| Formula | Space group | Case | Functional | Calculated band gap [eV] | experiment |
|---|---|---|---|---|---|
| monoclinic NaHTe | P2_1/m, #11 | - | DD-PBE0 | 3.27 | - |
| Ti2Nb2CN | P3m1 | - | r2SCAN+rVV10 | 0.00 | - |
| rock-salt CaO | Fm-3m | -2.4% uniaxial strain along [110] | HSE06 | 5.23 | unstrained CaO (rock-salt, Fm-3m): band gap 7.09 eV |
| cubic TiSi | Pm-3m, #221 | - | HSE12s | 0.00 | TiSi (Pnma): band gap 0 eV (metallic, no gap) |
| pyrite-type PbO2 | - | +3% axial strain along [111] at fixed cross-section | HSE06 | 0.00 | unstrained PbO2 (β, P42/mnm): optical gap 1.7 eV |
| Nb4GaC2 | R-3m | - | N12 | 0.00 | - |
| orthorhombic AgSb | Cmcm, #63 | - | optPBE-vdW | 0.00 | - |
| 1T-TaTe2 | P-3m1, #164 | - | HSE03 | 0.00 | TaTe2 (C2/m): band gap 0 eV (metallic, no gap) |
| V2GaC MAX phase | - | +1% axial strain along [1-100] at fixed cross-section | PBEsol | 0.00 | - |
| tetragonal NaGaTe2 | I4/mcm, #140 | - | HSEsol | 0.71 | - |
| orthorhombic Ti4MoGeSi2 | Imm2, #44 | - | LDA | 0.00 | - |
| tetragonal LiAgScAlS4 | I-4, #82 | - | DD-r2SCANH | 4.14 | - |